Simulation summary

ordered Al₀.₇₅Ga₀.₂₅P₀.₅As₀.₅ in #6
functional: GGA-PBEsol
volume per atom: 21.6 A^3/atom

BaZrO₂ in #160
functional: MACE-MPA-0 (machine-learned potential)
volume per atom: 19.9 A^3/atom

NbMoIr2Si2 in Pmc21
functional: GGA-PBEsol
volume per atom: 14.3 A^3/atom

ZnSnCTe in R3m
functional: WC
volume per atom: 21.8 A^3/atom

HfZrN2 in P4/mmm
functional: PET-OMat-S (machine-learned potential)
volume per atom: 11.9 A^3/atom

PdAu₂AgCu₂Sn₂ in #6
functional: PET-OMAD-S (machine-learned potential)
volume per atom: 16.5 A^3/atom

Ag4AlGa3O4Se4 in R3m
functional: PBE+D3(BJ)
volume per atom: 16.9 A^3/atom

ordered Ta₀.₅Nb₀.₅As₁.₅P₀.₅ in #8
functional: GGA-PBE
volume per atom: 17.8 A^3/atom

YO (yttrium(II) oxide) in #225
functional: SevenNet-0 (machine-learned potential)
volume per atom: 14.4 A^3/atom

KGeI₃ (potassium germanium triiodide) in #160
functional: r²SCAN
volume per atom: 44.6 A^3/atom

CoNiGe₂Si₂ in #160
functional: GGA-PBE
volume per atom: 14.4 A^3/atom

baddeleyite-type TiO2 in P21/c
functional: MACE-MPA-0 (machine-learned potential)
volume per atom: 10.0 A^3/atom
lab value: volume = 8.68 Å³/atom (diffraction)

HfSnO₄ in #11
functional: GGA-PBE
volume per atom: 12.0 A^3/atom

ordered Ga₀.₈Al₀.₂P₀.₂As₀.₈ in #44
functional: PET-OMat-S (machine-learned potential)
volume per atom: 23.1 A^3/atom

Ba₃In₂O₆ in #139
functional: MACE-MPA-0+D3(BJ) (machine-learned potential)
volume per atom: 17.7 A^3/atom
lab value: volume = 17.29 Å³/atom (diffraction)

RhCu₃ in #65
functional: PET-OMat-S (machine-learned potential)
volume per atom: 12.5 A^3/atom

ordered Mg₀.₂Zn₀.₈O in #12
functional: r2SCAN+D4
volume per atom: 9.6 A^3/atom

CsSbO3 in Pm-3m
functional: SevenNet-0 (machine-learned potential)
volume per atom: 14.7 A^3/atom

MgPb in Pmma
functional: GGA-PBEsol
volume per atom: 25.1 A^3/atom

BeCd5 in R32
functional: GGA-PBEsol
volume per atom: 18.9 A^3/atom

Rb₂PdC₂ in #164
functional: PET-OMat-S (machine-learned potential)
volume per atom: 27.4 A^3/atom
lab value: volume = 26.30 Å³/atom (diffraction)

TiTaSi₄ in #38
functional: PET-OMAD-S (machine-learned potential)
volume per atom: 14.2 A^3/atom

CuZnCdScS₄ in #82
functional: GGA-PBE
volume per atom: 22.1 A^3/atom

rutile-type ZrO2 in P42/mnm
functional: GGA-PBE
volume per atom: 13.2 A^3/atom
lab value: ZrO2 (P21/c): volume = 11.70 Å³/atom (diffraction)

Cs₂ZrI₆ (cesium hexaiodozirconate) in #225
functional: GGA-PBEsol
volume per atom: 42.7 A^3/atom

SrIn2P2 in P63/mmc
functional: PET-MAD-S 1.6+D3(BJ) (machine-learned potential)
volume per atom: 26.0 A^3/atom
lab value: volume = 25.86 Å³/atom (90 K, diffraction)

CsRbH2 in P4/mmm
functional: r²SCAN
volume per atom: 30.0 A^3/atom

LaYO₃ (lanthanum yttriate) in #156
functional: GGA-PBEsol
volume per atom: 14.7 A^3/atom

ordered Mg₀.₅Zn₀.₅Cl₂ in #12
functional: PBE+D3(BJ)
volume per atom: 21.8 A^3/atom

ordered BeI₁.₅Br₀.₅ in #8
functional: r2SCAN+D3(BJ)
volume per atom: 33.0 A^3/atom

Zr3N2 in R-3c
functional: GGA-PBE
volume per atom: 14.6 A^3/atom

Tl2TiF6 in P-3m1
functional: GGA-PBEsol
volume per atom: 15.9 A^3/atom